DFT results

vanadium(III) oxybromide, 2D sheet, biaxial in-plane strain ε = +1% by PBEsol => net magnetic moment μ 0.67 Bohr magnetons per atom
La$_{2}$TiBiO$_{6}$ (lanthanum titanium bismuth oxide) (R3, #146) by r²SCAN => net magnetic moment μ 0.10 Bohr magnetons per atom
Cu2ZnSnO4 (P-3m1) by PBE (remark: doubtful: the smearing may have much effect on the result) => net magnetic moment μ 0.00 Bohr magnetons per atom
Nb$_{7}$Mn$_{3}$Si$_{8}$ (niobium manganese silicide) (Cmmm, #65) by PBE => net magnetic moment μ 0.13 Bohr magnetons per atom
MnSeO4 (Cmcm), spins ferromagnetic by PBE => net magnetic moment μ 0.83 Bohr magnetons per atom
NiFe intermetallic (R-3m, #166) by PW91 => net magnetic moment μ 1.56 Bohr magnetons per atom [observed: NiFe (alloy, Fm-3m): saturation moment per atom 1.64 μB (magnetic induction)]
GdPtHgZn (F-43m) by PBEsol+U => net magnetic moment μ 1.81 Bohr magnetons per atom
iron(II) iodide, 2D sheet, biaxial in-plane strain ε = -1.2% by PW91 => net magnetic moment μ 1.33 Bohr magnetons per atom
V$_{2}$RuFe intermetallic (P4/mmm, #123) by RPBE => net magnetic moment μ 0.31 Bohr magnetons per atom
Be2Ti (Fd-3m), at 9 GPa by PBEsol => net magnetic moment μ 0.35 Bohr magnetons per atom
Mn2FeNi (P2/m), -1.6% biaxial strain in the (001) plane by PBE (remark: doubtful) => net magnetic moment μ 0.47 Bohr magnetons per atom
WReS$_{3}$Se (P3m1, #156) by vdW-DF-C09 => net magnetic moment μ 0.06 Bohr magnetons per atom
Ni$_{2}$PtPd intermetallic (C2/m, #12), (001) biaxial strain, ε = -3% by PBEsol => net magnetic moment μ 0.50 Bohr magnetons per atom
vanadium(III) chloride (R-3, #148), (0001) biaxial strain, ε = +1% by rVV10 (remark: not the ground state) => net magnetic moment μ 0.00 Bohr magnetons per atom
KLi$_{2}$CrO$_{3}$ (potassium lithium chromium oxide) (Pnma, #62) by r²SCAN => net magnetic moment μ 0.43 Bohr magnetons per atom
MnFeNi$_{6}$ intermetallic (P4/mmm, #123), (110) biaxial strain, ε = -2.4% by PBEsol => net magnetic moment μ 1.21 Bohr magnetons per atom
FeMoPBi (P3m1), +2.25% shear strain between [0001] and [1-100] by PBE => net magnetic moment μ 0.31 Bohr magnetons per atom
VAsBr, 2D sheet by HSEsol => net magnetic moment μ 0.33 Bohr magnetons per atom
CoAg intermetallic (P-6m2, #187), ε_[11-20] = -2.4%, uniaxial by LDA => net magnetic moment μ 0.80 Bohr magnetons per atom
PtMn$_{3}$ intermetallic (Pm-3m, #221), keeping the PtNi$_{3}$ lattice by PBE => net magnetic moment μ 0.53 Bohr magnetons per atom
ZrCo3P2 (P6/mmm) by r²SCAN (remark: doubtful) => net magnetic moment μ 0.24 Bohr magnetons per atom
Y2CrMnO6 (P-6m2), +2.4% biaxial strain in the (10-10) plane, other dimensions held by PBE => net magnetic moment μ 0.70 Bohr magnetons per atom
ferric chloride, 2D sheet by revPBE (remark: not the ground state) => net magnetic moment μ 1.25 Bohr magnetons per atom
VFeSb (F-43m), on the lattice of NbFeSb by PBEsol => net magnetic moment μ 0.00 Bohr magnetons per atom